Calculated properties

Crystal & Space group & System & Functional & V/N [Å³ per atom] & lab value \\
\hline
Pt2CuAl6 & I4/mmm & +1.5% biaxial strain in the (001) plane & PBE & 17.3 & - \\
CsO$_{3}$Cl & #31 & (100)-plane biaxial strain: +3% & PBE & 22.1 & unstrained CsO3Cl (R3m): volume = 19.67 Å³/atom (298 K, diffraction) \\